fct CoPt, ISPIN = 1 by DFT-PBEsol => volume 12.6 Å³/atom [lab value: CoPt (P4/mmm): volume 13.34 Å³/atom (diffraction)]
MgCdZn2S4 (Pm) by DFT-PBEsol => electron effective mass 0.18 m_e
HfZrC2 (P4/mmm) by SevenNet-0 (machine-learned potential) => volume 12.9 Å³/atom
rutile HfO2 (P42/mnm), at 12 GPa by DFT-PBE => lowest optical phonon at the zone centre (negative if imaginary) 65.44 cm⁻¹, mean electronic relative permittivity 4.647 [lab value: HfO2 (phase not stated) at ambient pressure: electronic permittivity 4 (refractive index squared)]
SrTiNi2Bi2 (R3m) by DFT-PBEsol => volume 22.0 Å³/atom
MnWF6 (R-3) by PET-OMat-S (machine-learned potential) => volume 16.7 Å³/atom
In4NPAs2 (Cm), +1.6% biaxial strain in the (001) plane by PET-OMAD-S (machine-learned potential) => volume 24.3 Å³/atom
MgSnH3 (Cmcm), at a pressure of 6 GPa by DFT-PBEsol => longest distance from Sn to its first shell of neighbours 2.405 Å, change in volume -11.42 %
LiInSe2 (P-4m2) by SevenNet-l3i5 (machine-learned potential) => bulk modulus 31 GPa
Au2In (Amm2), biaxially strained by +3% in the (001) plane, cell otherwise fixed by PET-MAD-S 1.6 (machine-learned potential) => energy relative to the unstrained cell 19.52 meV/atom, mean in-plane stress, positive in tension 4.800 GPa
hexagonal BN, under uniaxial strain of +2% in the [11-20] direction by DFT (LDA) => electron effective mass 0.52 m_e
C (R-3m), under uniaxial strain of -0.5% in the [11-20] direction by DFT (LDA) => energy relative to the unstrained cell 0.695 meV/atom, uniaxial stress, positive in tension -5.207 GPa
AlB4N5 (R3m) by GFN1-xTB (tight binding) => computed band gap 1.05 eV
CuPt-ordered Ga2AsSb (R3m) by PET-MAD-S 1.6 (machine-learned potential) => volume 25.8 Å³/atom
Ba4PbSn5O15 (P4/mmm) by DFT-PBE => density 7.329 g/cm³, mean distance to the nearest neighbour 2.249 Å, lattice constant a 4.162 Å, lattice constant c 20.80 Å, mean distance from the Sn site to its 6 nearest neighbours 2.081 Å
Ba2MnVO6 (Pmm2), +1.5% equibiaxial strain in (001) by DFT-PBEsol (remark: doubtful) => energy relative to the unstrained cell 4.071 meV/atom
In2AlN2As (Imm2) by DFT-PBEsol => formation energy -0.28 eV/atom
Co3O4 (Fd-3m) by PET-OMat-S (machine-learned potential) => volume 9.6 Å³/atom [lab value: volume 9.37 Å³/atom (diffraction)]
HfSiC2 (P3m1), -3% biaxial strain in the (0001) plane by DFT-PBE => electron effective mass 0.99 m_e
GeTi2O6 (C2) by DFT-PBEsol (remark: doubtful) => electron effective mass 1.91 m_e
ReSeTe, freestanding sheet by DFT-PBEsol (remark: doubtful) => work function 4.10 eV
HfSnS2Se2, freestanding sheet, uniaxially strained in-plane by +1%, normal to a shortest lattice vector by DFT-PBE (remark: doubtful) => work function 6.15 eV
NiAs-type MnSe (P63/mmc) by DFT-r2SCAN (remark: without LO-TO splitting) => highest zone-center phonon 217 cm-1
Ga2PI (P3m1) by DFT-PBE (remark: doubtful: it includes the strain energy of another functional's geometry) => formation energy -0.17 eV/atom